Computed values

PBEsol predicts that Mg₆SiGe₂ (space group Immm) has a K0 of 55 GPa. In the lab, MnS2 (hauerite, Pa-3) shows a formation enthalpy of -223.8 kJ/mol (298 K). MACE-MPA-0 (machine-learned potential) gives manganese disulphide (space group Pa-3) a formation energy from the elements of -0.50 eV/atom. PBEsol gives the IrHfSi₂(100) surface (space group Pmn2₁) (film thickness 12.1 Å) a DOS within ~0.2 eV of EF of 0.429 states/eV per atom. r²SCAN gives a N atom occupying an O lattice site (NO) (next to 2 Si) in TiSi₂O₆ (space group C222) (16.7% N substitution) a net spin magnetization integrated over the cell of 1 μB and a highest spin moment of any atom of 0.545 μB. Measurements on MoSe2 (1H monolayer, P63/mmc) find an electron mass of 0.8 m_e (monolayer, temperature dependence of Shubnikov-de Haas oscillation amplitude). rVV10 gives 3R-molybdenum(IV) selenide (space group R3m) an electron effective mass of 0.55 m0. Measurements on HfB2 (P6/mmm) find a volume of 9.90 Å³/atom (diffraction). PET-OMAD-S (machine-learned potential) gives AlB2-type hafnium diboride (space group P6/mmm) a cell volume per atom of 9.8 Å3/atom. PET-OMat-S (machine-learned potential) gives Sn₃HfC₄ (space group P-43m) a GH of 61.73 GPa, a Hill-averaged Young's modulus of 158.8 GPa, a maximum phonon frequency at Γ (simulation cell) of 677.7 1/cm and a ΔH_mix relative to HfC (F-43m) and SnC (F-43m) of 76.17 meV per atom. LDA (VWN) predicts that a two-dimensional structure of SnZrSe₄ (space group P2/m) (2-layer) has a DOS within ~0.2 eV of EF of 0.252 states/eV per atom. PBE gives Mn₃Pt₂CoFe₂ (space group C2/m) a total magnetic moment per atom of 2.21 μ_B/atom. PBE predicts that a neutral Hf vacancy in HfTa2C3 (space group P-3m1) (24-atom cell) has a mean outward displacement of first-shell atoms from the defect site of 0.055 Å and a maximum host-atom displacement of 0.086 Å. optB88-vdW gives the (100) surface of SnGeO4 (space group P-421m) (6.9 Å film) an EA of 6.47 eV. r²SCAN predicts that the c-boron monoarsenide(110) surface (film thickness 11.8 Å) has a γ_surf of 1.60 J/m². SevenNet-0 (machine-learned potential) gives neutral interstitial Hf (Hfᵢ) in eta-Hf₃N₂ (35-atom supercell, N-rich conditions) an E_f of 6.88 eV. PBE gives a two-dimensional structure of HfCdCl₆ (space group R3) (layer number N = 1) an EA of 4.31 eV. r²SCAN predicts that the lithium scandium oxide(001) surface (space group P4₁2₁2) (film thickness 8.2 Å) has an ionisation energy of 5.24 eV. HSEsol gives the AlGaNP(11-20) surface (space group P3m1) (film thickness 7.0 Å) an EA of 3.60 eV. HSE06 gives a P atom occupying an O lattice site (PO) in rutile titania (space group P4₂/mnm) (1/16 substitution) a calculated highest occupied to lowest unoccupied eigenvalue gap of 1.643 eV, a net spin magnetization integrated over the cell of 1 μB and a highest spin moment of any atom of 0.383 μB. PBEsol gives the wurtzite indium(III) antimonide(10-10) surface (film thickness 8.0 Å) a γ_surf of 0.37 J/m². LDA predicts that the ordered Ge₀.₅Si₀.₅O₂(100) surface (space group Pmn2₁) (film thickness 5.5 Å) has an ionisation energy of 8.30 eV. PBE predicts that a (10-10) film of Ni (about 9 Å thick, with Pt for the outermost Ni) has a DOS within ~0.2 eV of EF of 1.740 states/eV per atom, a spin polarization P close to the Fermi level of -65.26 % and a highest spin moment of any atom of 0.735 μB. PBE+rVV10L predicts that Ti3SnS8 (space group P-3m1) has a calculated E_gap of 0.00 eV. Experimentally, HfO2 (phase not stated) has an electron affinity of 2.7 eV. LAK gives the m-hafnium dioxide(010) surface (film thickness 10.3 Å) an EA of 1.87 eV. PBEsol predicts that AlIn₂P₂Sb (space group Imm2) has a cell parameter a of 4.191 Å, a cell length b of 4.233 Å and a lattice parameter c of 17.87 Å. PBE predicts that the beta-germanium(IV) nitride(0001) surface (space group P6₃/m) (film thickness 6.2 Å) has an ionisation energy of 6.19 eV.